Pb8MnFe2F24 (P21/c): calculated and measured properties

Volume
- lab: 14.78 Å³/atom (diffraction)
- calculated, r2SCAN+U: 14.71 Å³/atom